Simulation summary

1. Ga5Al3TeSe7 in P3m1, Br substituting for Se (site 3 of 7), 1 in 21: HSE12s (remark: doubtful) calculated widest gap near the Fermi level 0.595 eV, net spin moment of the cell 1 μB
2. Ag2GeS3 in Cmc21: r2SCAN+SOC calculated widest gap near the Fermi level 0.924 eV, calculated gap between filled and empty levels 0.924 eV [lab value: band gap 2.04 eV (powder, UV-vis diffuse reflectance)]
3. In2PAs in Pca2_1, neutral As antisite on the In site (next to 1 As and 3 P), supercell of 32 atoms: HSE calculated widest gap near the Fermi level 0.743 eV, calculated gap between filled and empty levels 0.743 eV
4. LiNbO3-type ZnTiO3 in R3c, Ru substituting for Zn, 1 in 8: GW (G₀W₀@PBE) calculated widest gap near the Fermi level 2.777 eV, calculated gap between filled and empty levels 2.777 eV [lab value: undoped ZnTiO3 (R-3): band gap 3.1 eV]
5. BaScCuS3 in Cmcm: HSE calculated widest gap near the Fermi level 1.786 eV, calculated gap between filled and empty levels 1.786 eV [lab value: band gap 2.06 eV (powder, diffuse reflection spectroscopy)]
6. LuSi2NbO8 in I-4, Sb atom occupying a Si lattice site (site 2 of 2), sublattice concentration 1/8: DSH calculated widest gap near the Fermi level 3.969 eV, calculated gap between filled and empty levels 0.000 eV, net spin moment of the cell 1 μB, largest spin moment on one atom 0.158 μB
7. YFBr2, sheet: r2SCAN+rVV10 calculated widest gap near the Fermi level 4.263 eV, calculated gap between filled and empty levels 4.263 eV
8. ZnSiO3 (zinc metasilicate) in Ibam, Mn atom occupying a Zn lattice site, sublattice concentration 1/8: DD-r2SCANH calculated widest gap near the Fermi level 6.817 eV, calculated gap between filled and empty levels 6.817 eV, net spin moment of the cell 5 μB, largest spin moment on one atom 4.338 μB